Formula  Symmetry  System  Functional  Remark  Result  experiment
ZrSeTe  No. 12  -1.6% uniaxial deformation along [100]  vdW-DF-cx  -  DOS within ~0.2 eV of EF 0.133 states/eV per atom  -
V2WSi2  P4/mbm  -  rMS-RPBEl  -  DOS within ~0.2 eV of EF 0.723 states/eV per atom  -
ZrSi2CGe2  No. 44  -  DFT (PBEsol)  -  DOS within ~0.2 eV of EF 0.329 states/eV per atom  -
TiCuCoAl  F-43m  -  SCAN  doubtful: a missing or small moment may come from starting with too little spin, or none  DOS within ~0.2 eV of EF 0.827 states/eV per atom; Fermi-surface average of vF 2.666 10⁵ m/s  -
Na3N (trisodium nitride)  No. 221  -  SCAN  -  DOS within ~0.2 eV of EF 0.667 states/eV per atom; Fermi-surface average of vF 1.237 10⁵ m/s  -
Li (metallic lithium)  No. 229  +2.4% uniaxial deformation along [001]  r2SCAN meta-GGA  -  DOS within ~0.2 eV of EF 0.439 states/eV per atom; Fermi-surface average of vF 9.278 10⁵ m/s; orientationally averaged unscreened plasma frequency 6.966 eV; basal-plane Drude plasma energy ħω_p 6.975 eV; Drude ħω_p (c-axis component) 6.947 eV; ρ × λ (directional average) 9.643 10⁻¹⁶ Ω m²  unstrained Li (Im-3m): plasma energy = 6.4 eV (by fitting optical data)
Cu2HgPbSe2Te2  Fmm2  -  AM05  -  DOS within ~0.2 eV of EF 0.319 states/eV per atom  -
Nb3Pd2  No. 139  biaxially strained by +3% in the (001) plane, cell otherwise fixed  r²SCAN-L  -  DOS within ~0.2 eV of EF 0.891 states/eV per atom  -
Mo4ZnSiC2  No. 187  -  HSE06 hybrid DFT  doubtful: the average over energy may be far from the value at the Fermi level itself, and can even change the other way  DOS within ~0.2 eV of EF 0.368 states/eV per atom  -
Nb2N  R-3m  -  DFT (PBEsol)  -  DOS within ~0.2 eV of EF 0.651 states/eV per atom; Fermi-surface average of vF 4.413 10⁵ m/s; orientationally averaged unscreened plasma frequency 5.329 eV; basal-plane Drude plasma energy ħω_p 5.300 eV; Drude ħω_p (c-axis component) 5.387 eV; ρ × λ (directional average) 8.742 10⁻¹⁶ Ω m²  -
ZrTiAs2  P-3m1  -  r²SCAN+D3(BJ)  -  DOS within ~0.2 eV of EF 0.668 states/eV per atom  -
La2OCl  R-3m  -  LAK  -  DOS within ~0.2 eV of EF 0.703 states/eV per atom; Fermi-surface average of vF 3.544 10⁵ m/s  -
ordered Sc2P0.5As0.5Bi  No. 10  under an applied pressure of 1.5 GPa  DFT (PBEsol)  -  DOS within ~0.2 eV of EF 0.385 states/eV per atom  -
BaSrTa2O6  P4/mmm  +1.2% shear strain between [001] and [110]  HSE06 hybrid DFT  -  DOS within ~0.2 eV of EF 0.210 states/eV per atom; elastic strain energy 0.359 meV/atom; shear stress σs 0.730 GPa  -
rock-salt cadmium(II) oxide  -  (110)-plane biaxial strain: -1.5%  MS2  -  DOS within ~0.2 eV of EF 0.169 states/eV per atom; Fermi-surface average of vF 2.249 10⁵ m/s; elastic strain energy 3.625 meV/atom; average in-plane stress (tensile positive) -3.072 GPa  -
Mn2CoIn  No. 216  (111)-plane biaxial strain: -1.5%  HISS  not the ground state  DOS within ~0.2 eV of EF 0.430 states/eV per atom; spin polarization near the Fermi level -59.93 %; largest local spin magnetic moment μ_spin 4.526 Bohr magnetons  -